Computed values

formula  symmetry  case  functional  mean atomic volume [Å3/atom]  lab value
In5As2Sb3  R3m  at 1 GPa  PBE  33.0  -
Fe2Ag3Cu2Ga  Pmmm  -  PBE  14.7  -
Fe9PtNi2  P4/mmm  10 GPa  PBEsol  10.5  -
T1-phase sodium metaniobate  -  (001) biaxial strain, ε = -3%  PET-MAD-S 1.6 (machine-learned potential)  11.2  unstrained NaNbO3 (Pbcm): volume = 11.88 Å³/atom (diffraction)
spinel ZnGa2O4  Fd-3m  +1.2% uniaxial strain along [111]  LDA  10.2  -
Al2AsP  R3m  (11-20) biaxial strain, ε = +1%  PBE  22.5  -
SiC  P3m1  -  PET-OMat-S (machine-learned potential)  10.9  SiC (24-layer polytype, R3m): volume = 10.37 Å³/atom (diffraction)
CoNi3Si4  Pm  +1% uniaxial strain parallel to [010]  PBEsol  11.7  -
In3GaN4  P3m1  -  GFN1-xTB (tight binding)  16.1  -
GaAlAs2  P-4m2  (001) biaxial strain, ε = -4.5%  PET-OMAD-S (machine-learned potential)  21.7  -
MoSi2-type AlAu2  I4/mmm  -  LDA  15.9  -
SnC3  P-4m2  +1.6% uniaxial strain along [001]  PET-OMAD-S+D3(BJ) (machine-learned potential)  10.0  -
yttrium sesquioxide (Y2O3)  P2_1/m  -  SevenNet-l3i5+D3(BJ) (machine-learned potential)  13.8  Y2O3 (Ia-3): volume = 14.81 Å³/atom (diffraction)
Ta3Ru2Rh2Co5  Pmm2  +1.5% biaxial strain in the (001) plane  MACE-MPA-0 (machine-learned potential)  13.6  -
GaAlBAs3  P3m1  (0001) biaxial strain, ε = +1.6%  PBE  20.9  -
hcp copper  -  -  GFN1-xTB (tight binding)  14.0  Cu (Fm-3m): volume = 11.58 Å³/atom (diffraction)
WO3  P4/nmm  -2% biaxial strain in the (110) plane  SevenNet-l3i5 (machine-learned potential)  13.9  unstrained WO3 (P4/nmm): volume = 13.83 Å³/atom (diffraction)
YCu  Pm-3m  -  BLYP  21.3  -
Ta3WMo2  Amm2  -0.75% uniaxial strain parallel to [010]  EAM (force field)  16.7  -
TiWC  P3m1  -  SevenNet-l3i5 (machine-learned potential)  12.6  -
Mg2GaAl3O8  Cm  -1.2% uniaxial strain parallel to [010]  MACE-MPA-0+D3(BJ) (machine-learned potential)  10.1  -
monoclinic disodium carbonate  -  (001) biaxial strain, ε = -1.5%  PBE  11.8  unstrained Na2CO3 (C2/m): volume = 11.39 Å³/atom (110 K, diffraction)
Zn2SSe  P3m1  (0001) biaxial strain, ε = +1.5%  Stillinger-Weber (force field)  21.7  -
WMoN2  P3m1  +2.25% uniaxial strain parallel to [0001]  PBEsol  11.6  -